{"compound": "ordered W0.25Mo0.75S0.25Se1.75", "space_group": "P3m1", "system": "Se_i⁰ defect, 36 atoms per supercell, pure elements as reference", "method": "r²SCAN", "remark": "doubtful: it includes the strain energy of another functional's geometry", "defect formation enthalpy ΔHf [eV]": 2.34}
{"compound": "Zn3Ir3Mg2", "space_group": "Amm2", "system": "Ag_Ir defect (site 2 of 2), 1-in-9 replacement", "method": "GGA-PBEsol", "electronic density of states near the Fermi level (within about 0.4 eV) [states/eV per atom]": 0.392}
{"compound": "SnSrS2", "space_group": "P2_1/m", "system": "(100) surface, t_film = 12.6 Å", "method": "HSE", "electron affinity χ [eV]": 3.32}
{"compound": "AgCuF6", "space_group": "R-3", "method": "r²SCAN+rVV10", "remark": "doubtful", "hole effective mass (harmonic mean over directions) [m₀]": 1.360}
{"compound": "Ti6BP2", "space_group": "P-62m", "system": "neutral P vacancy, 27-atom cell", "method": "HSE", "electronic density of states near the Fermi level (within about 0.4 eV) [states/eV per atom]": 0.411}
{"compound": "Ag2GeS2Te", "space_group": "Imm2", "method": "optB88-vdW", "remark": "doubtful: it includes the strain energy of another functional's geometry", "formation energy [eV atom⁻¹]": -0.23}
{"compound": "Al2CoHf", "space_group": "Cmcm", "system": "(001) surface, t_film = 6.6 Å", "method": "HSE", "electronic density of states near the Fermi level (within about 0.2 eV) [states/eV per atom]": 0.480}
{"compound": "CoIrLaO6", "space_group": "P312", "system": "(11-20) surface, t_film = 10.1 Å", "method": "GGA-PBEsol", "γ_surf [J m-2]": 1.24}
{"compound": "M-yttrium tantalate", "space_group": "C2/c", "system": "H_O defect (3-fold site), 1-in-16 replacement", "method": "r²SCAN", "theoretical widest band gap in the vicinity of the Fermi level [eV]": 3.620, "theoretical HOMO-LUMO gap [eV]": 0.784, "experimental value": "undoped YTaO4 (C2/c): optical gap 5.0 eV (single crystal, absorption edge from Tauc plots of polarized transmittance)"}
{"compound": "SnFe2Ba3O9", "space_group": "P4/mmm", "system": "V_Ba⁰ defect (site 2 of 2), supercell size: 30 atoms", "method": "HSE", "electronic density of states near the Fermi level (within about 0.4 eV) [states/eV per atom]": 0.173, "spin polarisation in the vicinity of the Fermi level [%]": 1.59, "cell spin magnetic moment [Bohr magnetons]": 16.02, "maximum spin magnetic moment on a single atom [Bohr magnetons]": 3.568}
{"compound": "CuAu5", "space_group": "P-62m", "system": "(10-10) surface, t_film = 12.7 Å", "method": "EAM (force field)", "γ_surf [J m-2]": 1.24}
{"compound": "La2Rh3Ge", "space_group": "P63/mmc", "method": "GGA-PBEsol", "electronic density of states near the Fermi level (within about 0.4 eV) [states/eV per atom]": 0.656}
{"compound": "InRh2Mg", "space_group": "Cmcm", "method": "r²SCAN", "remark": "doubtful: the cell and its end members may not have kept one structure", "energy of mixing ΔE_mix (reference states: Rh3In and Mg3In, both in space group P63/mmc) [meV/atom]": -426.7}
{"compound": "2H-tungsten diselenide", "space_group": "P6_3/mmc", "method": "r²SCAN", "theoretical widest band gap in the vicinity of the Fermi level [eV]": 1.145, "theoretical HOMO-LUMO gap [eV]": 1.145, "experimental value": "band gap 1.2 eV (indirect)"}
{"compound": "Fe3Co2Si3", "space_group": "Cmmm", "method": "PET-OMat-S (machine-learned potential)", "volume per atom [Å^3/atom]": 10.8}
{"compound": "ordered In0.375Ga0.5Al0.125Sb", "space_group": "Cm", "system": "Sb_In⁰ defect (site 1 of 3), supercell size: 48 atoms", "method": "LAK", "remark": "doubtful: the moment doesn't fit the electron count, so bands are partly filled on this k-mesh", "cell spin magnetic moment [Bohr magnetons]": 0.844, "maximum spin magnetic moment on a single atom [Bohr magnetons]": 0.149}
{"compound": "ThCr2Si2-type Co2NdP2", "method": "r²SCAN+SOC", "electronic density of states near the Fermi level (within about 0.2 eV) [states/eV per atom]": 0.407, "maximum spin magnetic moment on a single atom [Bohr magnetons]": 2.680, "magnitude of the largest atomic orbital magnetic moment [Bohr magnetons]": 0.593, "experimental value": "ordered moment 2.78 μB (for Nd, 2 K, neutron powder diffraction)"}
{"compound": "MnB4 (manganese tetraboride)", "system": "(010) film, ~11 Å thick, outermost B replaced by Al", "method": "HSE", "remark": "doubtful", "work function φ [eV]": 3.88}
{"compound": "Mo5Ta2", "space_group": "R-3m", "system": "(10-11) surface, t_film = 11.4 Å", "method": "PET-OMat-S (machine-learned potential)", "γ_surf [J m-2]": 3.17}
{"compound": "SnAgAu4", "space_group": "C2/m", "method": "SevenNet-0 (machine-learned potential)", "bulk modulus B0 [GPa]": 95}
{"compound": "Ga3AlP4", "space_group": "I212121", "system": "neutral Ga-on-Al antisite, 32-atom cell, from the pure elements", "method": "GGA-PBEsol", "defect formation enthalpy ΔHf [eV]": 0.33}
{"compound": "ScHCl", "space_group": "R-3m", "method": "r²SCAN", "electronic density of states near the Fermi level (within about 0.2 eV) [states/eV per atom]": 0.197}
{"compound": "In2S3 (indium sulfide)", "space_group": "Cmc2_1", "method": "r²SCAN+D3(BJ)", "conduction-band effective mass [m₀]": 0.18}
{"compound": "AlZn7", "space_group": "C2/m", "system": "H_i⁰ defect, supercell size: 32 atoms", "method": "r²SCAN", "remark": "doubtful", "electronic density of states near the Fermi level (within about 0.4 eV) [states/eV per atom]": 0.296}